Calculated properties

With DFT (r2SCAN), we obtain for Sc2Se (No. 194) an ab-plane electron-phonon resistivity at 300 K of 96.79 μΩ-cm, a phonon-limited electrical resistivity ρc at 300 K of 113.1 μΩ-cm, an e-ph coupling constant of 0.748 and an electron mean free path λ (300 K) of 1.521 nm.
Calculations on Ag3Cu (No. 194) (using the Pt3Cu cell parameters) with DFT (PBEsol) yield an ab-plane electron-phonon resistivity at 300 K of 2.485 μΩ-cm, a phonon-limited electrical resistivity ρc at 300 K of 1.863 μΩ-cm, an e-ph coupling constant of 0.153 and an electron mean free path λ (300 K) of 39.45 nm.
Calculations on LaNi2P2 (No. 139) (external pressure of 2.5 GPa) with DFT (r2SCAN) yield an ab-plane electron-phonon resistivity at 300 K of 32.59 μΩ-cm, a phonon-limited electrical resistivity ρc at 300 K of 19.96 μΩ-cm, an e-ph coupling constant of 0.401 and an electron mean free path λ (300 K) of 6.868 nm. In experiments on LaNi2P2 (I4/mmm) at ambient pressure, the resistivity is 152 μΩ cm (polycrystal, 300 K, four-probe ac).
With DFT (r2SCAN), we obtain for CaGa2MgPd2 (No. 164) an ab-plane electron-phonon resistivity at 300 K of 10.81 μΩ-cm, a phonon-limited electrical resistivity ρc at 300 K of 43.97 μΩ-cm, an e-ph coupling constant of 0.542 and an electron mean free path λ (300 K) of 9.561 nm.
Calculations on hexagonal GePd2 (No. 189) with DFT (PBEsol) yield an ab-plane electron-phonon resistivity at 300 K of 18.67 μΩ-cm, a phonon-limited electrical resistivity ρc at 300 K of 13.43 μΩ-cm, an e-ph coupling constant of 0.291 and an electron mean free path λ (300 K) of 10.98 nm.
Calculations on CHfTi2 (No. 194) (using the Ti2AlC cell parameters) with DFT (r2SCAN) yield an ab-plane electron-phonon resistivity at 300 K of 28.68 μΩ-cm, a phonon-limited electrical resistivity ρc at 300 K of 49.69 μΩ-cm, an e-ph coupling constant of 0.965 and an electron mean free path λ (300 K) of 5.127 nm.
Calculations on Ca3Al4Zn2 (P-62m) (on the lattice of Ca3Al4Sn2) with DFT (r2SCAN) yield an ab-plane electron-phonon resistivity at 300 K of 40.78 μΩ-cm, a phonon-limited electrical resistivity ρc at 300 K of 17.74 μΩ-cm, an e-ph coupling constant of 0.433 and an electron mean free path λ (300 K) of 6.677 nm.
Calculations on MgNi2Ga (P63/mmc) with DFT (r2SCAN) yield an ab-plane electron-phonon resistivity at 300 K of 9.265 μΩ-cm, a phonon-limited electrical resistivity ρc at 300 K of 16.81 μΩ-cm, an e-ph coupling constant of 0.324 and an electron mean free path λ (300 K) of 9.450 nm.
Calculations on LuPd2Si2 (No. 139) with DFT (PBEsol) yield an ab-plane electron-phonon resistivity at 300 K of 23.27 μΩ-cm, a phonon-limited electrical resistivity ρc at 300 K of 9.758 μΩ-cm, an e-ph coupling constant of 0.415 and an electron mean free path λ (300 K) of 7.462 nm.
With DFT (r2SCAN), we obtain for AgCu2Nb (No. 123) (remark: doubtful) an ab-plane electron-phonon resistivity at 300 K of 21.12 μΩ-cm, a phonon-limited electrical resistivity ρc at 300 K of 48.04 μΩ-cm and an e-ph coupling constant of 0.751.
Calculations on SiSrZn (No. 194) (using the BaZnSi cell parameters) with DFT (PBEsol) yield an ab-plane electron-phonon resistivity at 300 K of 54.72 μΩ-cm, a phonon-limited electrical resistivity ρc at 300 K of 187.3 μΩ-cm, an e-ph coupling constant of 0.434 and an electron mean free path λ (300 K) of 5.278 nm.
With DFT (r2SCAN), we obtain for Al3CuIn2Y3 (No. 189) an ab-plane electron-phonon resistivity at 300 K of 30.43 μΩ-cm, a phonon-limited electrical resistivity ρc at 300 K of 60.06 μΩ-cm, an e-ph coupling constant of 0.330 and an electron mean free path λ (300 K) of 6.260 nm.